First-principles data

Fr2AgCl6 [Fm-3m]
functional: DFT (r2SCAN)
unit cell dimension a: 10.40 Å
theoretical density: 4.529 g/cc
average nearest-neighbor distance ⟨d_NN⟩: 2.711 Å
shortest Cl–neighbor distance in the first coordination shell: 2.434 Å
distance from chlorine to the furthest atom in its first coordination sphere: 2.434 Å

rhombohedral Sb2Sc2Se3Te3 [R3m, rhombohedral]
functional: HSE06+D3
unit cell dimension a: 4.040 Å
cell parameter along the c axis: 58.64 Å
theoretical density: 5.729 g/cc
average nearest-neighbor distance ⟨d_NN⟩: 2.826 Å
shortest Se–neighbor distance in the first coordination shell: 2.671 Å
distance from selenium to the furthest atom in its first coordination sphere: 3.090 Å

monoclinic Pb3SeSn2Te4 [Cm, monoclinic]
functional: DFT (r2SCAN)
unit cell dimension a: 7.835 Å
b lattice parameter: 4.523 Å
cell parameter along the c axis: 18.65 Å
theoretical density: 7.350 g/cc
average nearest-neighbor distance ⟨d_NN⟩: 3.171 Å
lattice parameter β (conventional cell): 98.04 deg

hexagonal Ba2Cl2PTl [P-6m2, hexagonal], biaxial ε_∥ = +4.5%, (0001) plane
functional: DFT (r2SCAN)
unit cell dimension a: 4.700 Å
cell parameter along the c axis: 11.62 Å
theoretical density: 4.338 g/cc
average nearest-neighbor distance ⟨d_NN⟩: 3.285 Å
shortest Ba–neighbor distance in the first coordination shell: 3.243 Å
ε_zz (z normal to the (0001) plane): -2.619 %

HfTiVTe6 [P3m1], +0.8% biaxial strain in the (0001) plane
functional: r2SCAN+D3(BJ)
unit cell dimension a: 3.857 Å
cell parameter along the c axis: 19.46 Å
theoretical density: 6.904 g/cc
average nearest-neighbor distance ⟨d_NN⟩: 2.790 Å
shortest Te–neighbor distance in the first coordination shell: 2.735 Å
distance from tellurium to the furthest atom in its first coordination sphere: 2.858 Å

Ta2MoO8 [Cmm2], at 5 GPa
functional: DFT (r2SCAN)
unit cell dimension a: 3.763 Å
b lattice parameter: 20.51 Å
cell parameter along the c axis: 3.863 Å
theoretical density: 6.528 g/cc
average nearest-neighbor distance ⟨d_NN⟩: 1.873 Å
shortest Mo–neighbor distance in the first coordination shell: 1.715 Å

Sr5N2Se2 [C2/m], +3% biaxial strain in the (001) plane
functional: hybrid DFT (HSE06)
unit cell dimension a: 14.65 Å
b lattice parameter: 5.184 Å
cell parameter along the c axis: 8.151 Å
theoretical density: 4.181 g/cc
average nearest-neighbor distance ⟨d_NN⟩: 2.716 Å
shortest Se–neighbor distance in the first coordination shell: 3.118 Å

tetragonal CoFe4NiPt6 [P4/mmm, tetragonal], 4 GPa
functional: DFT (PBEsol)
unit cell dimension a: 2.665 Å
cell parameter along the c axis: 44.02 Å
theoretical density: 16.06 g/cc
average nearest-neighbor distance ⟨d_NN⟩: 2.623 Å
shortest Ni–neighbor distance in the first coordination shell: 2.612 Å
distance from nickel to the furthest atom in its first coordination sphere: 2.665 Å

hexagonal Ba3O3S4Ta2 [P6_3, hexagonal]
functional: DFT (r2SCAN)
unit cell dimension a: 10.58 Å
cell parameter along the c axis: 5.779 Å
theoretical density: 5.636 g/cc
average nearest-neighbor distance ⟨d_NN⟩: 2.322 Å

tetragonal HfTi2Zn3 [P4/mmm, tetragonal]
functional: DFT (r2SCAN)
unit cell dimension a: 3.177 Å
cell parameter along the c axis: 9.519 Å
theoretical density: 8.129 g/cc
average nearest-neighbor distance ⟨d_NN⟩: 2.726 Å

Ni2ZrTi [C2/m], at 2.5 GPa
functional: DFT (r2SCAN)
unit cell dimension a: 9.650 Å
b lattice parameter: 3.101 Å
cell parameter along the c axis: 7.938 Å
theoretical density: 7.170 g/cc
average nearest-neighbor distance ⟨d_NN⟩: 2.522 Å
shortest Zr–neighbor distance in the first coordination shell: 2.591 Å

trigonal AsB2Ga2N3 [P3m1, trigonal], 6 GPa
functional: r2SCAN+rVV10
unit cell dimension a: 2.606 Å
cell parameter along the c axis: 15.29 Å
theoretical density: 5.134 g/cc
average nearest-neighbor distance ⟨d_NN⟩: 1.860 Å
shortest As–neighbor distance in the first coordination shell: 1.913 Å
distance from arsenic to the furthest atom in its first coordination sphere: 1.913 Å

tetragonal WY2 [I4/mmm, tetragonal]
functional: DFT (r2SCAN)
unit cell dimension a: 3.388 Å
cell parameter along the c axis: 13.86 Å
theoretical density: 7.549 g/cc
average nearest-neighbor distance ⟨d_NN⟩: 3.012 Å
shortest Y–neighbor distance in the first coordination shell: 3.012 Å
distance from yttrium to the furthest atom in its first coordination sphere: 3.012 Å

Hf4Fe4Cu2Rh2AlIn3 [Fmm2], -1% biaxial strain in the (001) plane
functional: DFT (PBEsol)
unit cell dimension a: 8.666 Å
b lattice parameter: 8.692 Å
cell parameter along the c axis: 12.73 Å
theoretical density: 11.37 g/cc
average nearest-neighbor distance ⟨d_NN⟩: 2.629 Å
shortest Al–neighbor distance in the first coordination shell: 2.564 Å

tetragonal Au6LaSi2 [P4/mmm, tetragonal], biaxial ε_∥ = -0.8%, (001) plane
functional: DFT (r2SCAN)
unit cell dimension a: 4.407 Å
cell parameter along the c axis: 8.659 Å
theoretical density: 13.59 g/cc
average nearest-neighbor distance ⟨d_NN⟩: 2.661 Å
shortest La–neighbor distance in the first coordination shell: 3.263 Å
distance from lanthanum to the furthest atom in its first coordination sphere: 3.338 Å

rhombohedral CsHgN3O6 [R3, rhombohedral], biaxial ε_∥ = -3%, (0001) plane
functional: hybrid DFT (HSE06)
unit cell dimension a: 7.689 Å
cell parameter along the c axis: 9.965 Å
theoretical density: 4.604 g/cc
average nearest-neighbor distance ⟨d_NN⟩: 1.525 Å
shortest Cs–neighbor distance in the first coordination shell: 3.134 Å
distance from cesium to the furthest atom in its first coordination sphere: 3.368 Å
lab value: unstrained CsHgN3O6 (R3): a = 7.83 Å (powder X-ray diffraction)

tetragonal Al2As3Ga2N [P-4m2, tetragonal], biaxial ε_∥ = +0.75%, (001) plane
functional: DFT (r2SCAN)
unit cell dimension a: 3.846 Å
cell parameter along the c axis: 10.62 Å
theoretical density: 4.567 g/cc
average nearest-neighbor distance ⟨d_NN⟩: 2.309 Å
shortest As–neighbor distance in the first coordination shell: 2.412 Å
distance from arsenic to the furthest atom in its first coordination sphere: 2.424 Å

monoclinic Al2Ga3N3P2 [Cm, monoclinic]
functional: DFT (r2SCAN)
unit cell dimension a: 17.78 Å
b lattice parameter: 3.425 Å
cell parameter along the c axis: 4.829 Å
theoretical density: 4.297 g/cc
average nearest-neighbor distance ⟨d_NN⟩: 2.019 Å
lattice parameter β (conventional cell): 105.2 deg

tetragonal MgPd6Ta [P4/mmm, tetragonal]
functional: DFT (PBEsol)
unit cell dimension a: 3.918 Å
cell parameter along the c axis: 7.769 Å
theoretical density: 11.75 g/cc
average nearest-neighbor distance ⟨d_NN⟩: 2.734 Å

Hf2NbSnS8 [P2/m]
functional: r2SCAN+D3(BJ)
unit cell dimension a: 5.863 Å
b lattice parameter: 3.560 Å
cell parameter along the c axis: 12.52 Å
theoretical density: 5.241 g/cc
average nearest-neighbor distance ⟨d_NN⟩: 2.508 Å
lattice parameter β (conventional cell): 90.08 deg

triclinic C4H5N3O5 [P-1, triclinic], biaxial ε_∥ = -0.75%, (001) plane
functional: HSE06+D3
unit cell dimension a: 6.149 Å
b lattice parameter: 6.862 Å
cell parameter along the c axis: 8.348 Å
theoretical density: 1.782 g/cc
average nearest-neighbor distance ⟨d_NN⟩: 1.136 Å
shortest O–neighbor distance in the first coordination shell: 0.970 Å
lab value: C4H5N3O5 (P-1): a = 6.302, b = 6.923, c = 8.233 Å (single crystal, 170 K, single-crystal X-ray diffraction, on the paper's own axes)

orthorhombic CH2ClI [Pna2_1, orthorhombic]
functional: r2SCAN+D3(BJ)
unit cell dimension a: 8.005 Å
b lattice parameter: 4.654 Å
cell parameter along the c axis: 21.27 Å
theoretical density: 2.956 g/cc
average nearest-neighbor distance ⟨d_NN⟩: 1.435 Å
shortest Cl–neighbor distance in the first coordination shell: 1.767 Å
lab value: a = 7.967, b = 4.87, c = 21.351 Å (180 K, diffraction, on the paper's own axes)

orthorhombic Co6HfSi6TaTi [Fmm2, orthorhombic], 15 GPa
functional: DFT (r2SCAN)
unit cell dimension a: 5.036 Å
b lattice parameter: 9.403 Å
cell parameter along the c axis: 15.11 Å
theoretical density: 8.630 g/cc
average nearest-neighbor distance ⟨d_NN⟩: 2.277 Å
shortest Co–neighbor distance in the first coordination shell: 2.150 Å

Na3Sc3Ga2N6 [P-6]
functional: DFT (r2SCAN)
unit cell dimension a: 6.903 Å
cell parameter along the c axis: 4.525 Å
theoretical density: 3.800 g/cc
average nearest-neighbor distance ⟨d_NN⟩: 2.017 Å
shortest Ga–neighbor distance in the first coordination shell: 1.864 Å
distance from gallium to the furthest atom in its first coordination sphere: 1.908 Å